Computed values

According to DFT (LDA), ordered RuGa0.5Al0.5 (space group Fm-3m, cubic) has a lowest ω_opt(Γ) (< 0 if imaginary) of 174.9 cm-1.
At the DFT-HSE06 level, Ba3O4S5Sc2Zr (space group P1, triclinic) (remark: doubtful) shows a conduction-band effective mass of 3.72 m₀.
At the SevenNet-l3i5 (machine-learned potential) level, Cu2MgSe3SiTe (space group Cm, monoclinic) (remark: without LO-TO splitting) shows a top zone-centre optical mode of 384 cm-1.
At the DFT (LDA) level, CuGaHg2S4 (space group I-4, tetragonal) shows a formation energy from the elements of -0.5 eV atom⁻¹.
At the DFT (LDA) level, CaIr2Zr2 (space group I4/mmm, tetragonal) (+3% equibiaxial strain in (001), other strain components zero) shows a density of states within about 0.2 eV of the Fermi energy of 0.796 states/eV per atom.
At the DFT-r2SCAN level, AlGa2NP2 (space group I-4m2, tetragonal) shows a volume of 17 Å³/atom.
According to PET-OMat-S (machine-learned potential), wurtzite gallium nitride (uniaxially strained by -1.2% along [11-20]) has a volume of 12 Å³/atom. When unstrained GaN (P63mc) is measured, the volume is 11.52 Å³/atom (diffraction).
At the HSE12 level, half-Heusler ScPdSb (space group F-43m) (+1.5% biaxial strain in the (001) plane, other dimensions held) shows a calculated VBM–CBM gap of 0.5 eV. Experimentally, unstrained ScPdSb (F-43m) has a band gap of 0.23 eV.
According to HSE12s, Pt6CdAg3 (space group Pm) (+0.75% biaxial strain in the (010) plane) has a calculated VBM–CBM gap of 0.0 eV.
At the DFT-r2SCAN level, AlAsGa4Sb4 (space group I-4m2, tetragonal) (remark: doubtful) shows a lowest ω_opt(Γ) (< 0 if imaginary) of 48.62 cm-1.
According to r2SCAN+D3(BJ), VF2Cl2 (space group P2/c) has a volume of 19 Å³/atom.
At the rev-vdW-DF2 level, CuGeSr2 (space group Amm2, orthorhombic) shows a density of states within about 0.2 eV of the Fermi energy of 0.613 states/eV per atom and a ⟨v_F⟩ of 3.421 10⁵ m/s.
At the SevenNet-l3i5 (machine-learned potential) level, NbW (space group Cmmm, orthorhombic) (P = 5 GPa) shows a volume of 17 Å³/atom.
According to DFT-PBEsol, BCuPt2 (space group Imma, orthorhombic) has a calculated VBM–CBM gap of 0.0 eV.
At the PBEsol+D3(BJ) level, Au2HgSiSSe3 (space group Cm) (remark: doubtful: it includes the strain energy of another functional's geometry) shows a formation energy from the elements of 0.0 eV atom⁻¹.
According to DFT-r2SCAN, Hf2WPd (space group P4/mmm) (remark: without LO-TO splitting) has a top zone-centre optical mode of 170 cm-1.